Calculated properties

- Sr2CaNbN3 (space group P21/m): r²SCAN net magnetic moment 0.00 μB per atom
- UFe2SiC (space group No. 63): GGA-PBE net magnetic moment 0.00 μB per atom
- YRu2P2 (space group No. 139): r²SCAN net magnetic moment 0.00 μB per atom
- Tl3NbTe4 (space group No. 121): r2SCAN+rVV10 net magnetic moment 0.00 μB per atom
- BaFeO3 (space group No. 8): r2SCAN+U net magnetic moment 0.00 μB per atom [measured: BaFeO3 (cubic perovskite, Pm-3m): saturation moment per atom = 0.7 μB (powder, in a saturating field, magnetisation)]
- NaCaY2F9 (space group No. 139): r2SCAN0 net magnetic moment 0.00 μB per atom
- LiSr2NiO6 (space group No. 225): r²SCAN net magnetic moment 0.30 μB per atom
- RbFeS2 (space group No. 5): r2SCAN+rVV10 net magnetic moment 0.00 μB per atom
- VF2 (space group No. 141): r²SCAN net magnetic moment 0.00 μB per atom
- Ga(OCN)3 (space group Cm): r2SCAN+rVV10 net magnetic moment 0.00 μB per atom
- SrEr2O4 (space group No. 62): HSE (remark: 4f moments left out) net magnetic moment 0.00 μB per atom
- Rb2CuCl6 (space group C2/c): r²SCAN net magnetic moment 0.00 μB per atom
- RbAgTiTe3 (space group No. 11): r2SCAN+rVV10 net magnetic moment 0.00 μB per atom
- Mn4FeCo2Pt (space group No. 129): r²SCAN net magnetic moment 0.00 μB per atom
- FeThS3 (space group Cmcm): r2SCAN+rVV10 net magnetic moment 0.00 μB per atom
- FeAsO4 (space group No. 109): r2SCAN+rVV10 net magnetic moment 0.00 μB per atom
- Ba2YInTe5 (space group No. 36): r2SCAN+rVV10 net magnetic moment 0.00 μB per atom
- BeB4C2N2 (space group No. 1): r²SCAN net magnetic moment 0.00 μB per atom
- Cr2IrB2 (space group No. 65): r²SCAN net magnetic moment 0.00 μB per atom
- LiHoF4 (space group No. 51): r2SCAN+rVV10 (remark: 4f moments left out) net magnetic moment 0.00 μB per atom [measured: LiHoF4 (scheelite, I41/a): saturation moment per atom = 1.16 μB (4.2 K)]
- Tl4HfS4 (space group I41/a): GGA-PBE net magnetic moment 0.00 μB per atom
- KTa2Se6 (space group No. 12): r²SCAN net magnetic moment 0.00 μB per atom
- Pd2BeSi (space group No. 4): r²SCAN net magnetic moment 0.00 μB per atom
- Ca2BrCl3 (space group P42nm): r2SCAN+rVV10 net magnetic moment 0.00 μB per atom
- VTcBr2Cl4 (space group No. 5): r2SCAN+U+rVV10 net magnetic moment 0.00 μB per atom
- K3SeS2 (space group No. 157): r2SCAN+rVV10 net magnetic moment 0.00 μB per atom
- MnWO4 (space group No. 186): GGA-PBE net magnetic moment 0.00 μB per atom
- CaLu2O4 (space group No. 227): r2SCANh net magnetic moment 0.00 μB per atom
- AgTaKr2Cl6 (space group No. 225): r²SCAN net magnetic moment 0.00 μB per atom
- SiICl2 (space group C2/m): r2SCAN+D4 net magnetic moment 0.00 μB per atom
- Sc3Zr3N2S4 (space group No. 187): r²SCAN (remark: the magnetic order is undecided) net magnetic moment 0.00 μB per atom
- TlBa2IO6 (space group No. 225): r²SCAN net magnetic moment 0.00 μB per atom